| compound | space group | system | theory | remark | result | measured |
|---|---|---|---|---|---|---|
| CaSc2Ti2Rh5 | P4/mmm | - | r2SCAN | - | V/N 16.6 A^3/atom | - |
| CuPt2Hf | #59 | - | r2SCAN | - | net spin moment 0.00 μB/atom | - |
| (001)-oriented ZnNi3Ho4 surface | #25 | - | RPA, on RPBE's structures | - | CO adsorption energy (RPA) -1.56 eV | - |
| ordered Cd0.9375Zn0.0625O | #229 | - | HSE06 | - | ρ 8.12 g/cm³; energy above the convex hull of competing phases 20 meV atom⁻¹ | - |
| AsS2 | C2/m | - | rev-vdW-DF2 | - | energy barrier for interlayer sliding 1.52 meV/Å^2 | - |
| CaSc5Pd6 | Cmmm | neutral Pd vacancy, Pd-rich | r2SCAN | - | E_form 1.90 eV | - |
| ordered Zn2W0.875Mo0.125O4 | #5 | - | r2SCAN+U | - | bulk elastic modulus 92 GPa | - |
| SnCu2CaSe4 | #82 | - | r2SCAN | - | minimum swap energy ΔE_swap over pairs of unlike atoms -0.01 eV | - |
| SrSiN2 | #14 | - | the study of doping limits (r2SCAN, against HSE06's band edges) | - | E_CBM − E_pin for n-type doping 0.44 eV; p-type dopability limit above the valence band edge 0.12 eV | - |
| Nb5ZrC6 | #12 | - | r2SCAN | - | ρ 7.55 g/cm³; energy above the convex hull of competing phases 9 meV atom⁻¹; atomisation energy per atom 7.66 eV/atom; D(EF) 0.34 per eV per atom | - |
| pyrochlore Y2Ge2O7 | Fd-3m | - | r2SCAN | - | ρ 5.93 g/cm³; energy above the convex hull of competing phases -48 meV atom⁻¹; atomisation energy per atom 6.12 eV/atom | - |
| HfRhSi | Pnma | neutral Hf vacancy | r2SCAN | - | net magnetic moment of the vacancy supercell relative to the pristine supercell 0.00 Bohr magnetons | - |
| ordered Cd0.75Zn0.25S | #31 | - | r2SCAN | - | net spin moment 0.00 μB/atom | - |
| InGa7O12 | P-1 | - | r2SCAN | - | calculated Eg 2.79 eV | - |
| Pt4Hf | #123 | - | r2SCAN | - | formation enthalpy -0.94 eV/atom | - |
| ZrMgN2 | #141 | - | r2SCAN | - | orientationally averaged coefficient of linear thermal expansion αL at 300 K from fully quasiharmonic r²SCAN calculations 10.2 ppm/°C; degree of cancellation of the positive thermal expansivity contribution by negative-γ phonon modes at T = 300 K (r2SCAN meta-GGA) 0.00 % | - |
| Fe2GeO4 | Fd-3m | - | HSE06 | - | V/N 10.7 A^3/atom | volume 10.63 Å³/atom (diffraction) |
| PtSeS | P3m1 | (11-20) surface | RPBE | on (11−20), C next to Pt, O to Se, at a higher saddle than the lowest, with the bond at 1.90 Å | ETS for CO2 dissociation in RPBE 1.80 eV | - |
| IrSc3O6 | #148 | - | the study of doping limits (r2SCAN, against HSE06's band edges) | - | E_CBM − E_pin for n-type doping 2.33 eV; p-type dopability limit above the valence band edge -1.21 eV | - |
| RuBa3O6 | #14 | - | r2SCAN+rVV10 | - | ρ 6.15 g/cm³; energy above the convex hull of competing phases 65 meV atom⁻¹; atomisation energy per atom 5.37 eV/atom | - |
| (213)-oriented GaZrRh2 surface | #139 | - | r2SCAN | - | WF 4.21 eV | - |
| V2Ho2O7 pyrochlore | - | - | r2SCAN | 4f moments left out | net spin moment 0.18 μB/atom | - |
| Sn15Zn16MoSb16As16 | #1 | - | r2SCAN+rVV10 | - | V/N 27.7 A^3/atom | - |
| Cu3AsTe4 | #215 | - | r2SCAN | - | net spin moment 0.00 μB/atom | - |
| SnHPO3 | Cc | - | the study of doping limits (r2SCAN+rVV10, against HSE06's band edges) | - | E_CBM − E_pin for n-type doping 1.69 eV; p-type dopability limit above the valence band edge 1.27 eV | - |
| GaSc4Te3 | #13 | - | r2SCAN | - | formation enthalpy -1.17 eV/atom | - |
| Cd2Sb2O7 | Fd-3m | - | HSE06 with spin-orbit coupling where it matters, over all directions | - | average electron effective mass 0.25 m_e | - |
| strontium pyrotantalate (Sr2Ta2O7) | #63 | - | HSE06 | - | V/N 14.0 A^3/atom | Sr2Ta2O7 (Cmc21): volume 13.84 Å³/atom (diffraction) |
| CrOCl | Pmmn | - | r2SCAN+U+rVV10 | - | ρ 3.62 g/cm³; energy above the convex hull of competing phases 24 meV atom⁻¹ | density 3.5 g/cm³ |
| Li5Ni7O12 | C2 | - | r2SCAN | - | highest magnetic moment on any atom 1.59 Bohr magnetons; magnetization 0.00 T; min(E_non-FM) − EFM -54 meV per magnetic atom | - |
| ZnZr2N | #63 | - | PBEsol | - | V/N 15.2 A^3/atom | - |
| (100)-oriented ZnDyRbTe3 surface | #63 | atoms: as cut | r2SCAN | 4f levels left out | ionization energy (IE) calculated with a semilocal XC functional 4.48 eV; E_vac − E_CBM (semilocal DFT) 2.73 eV | - |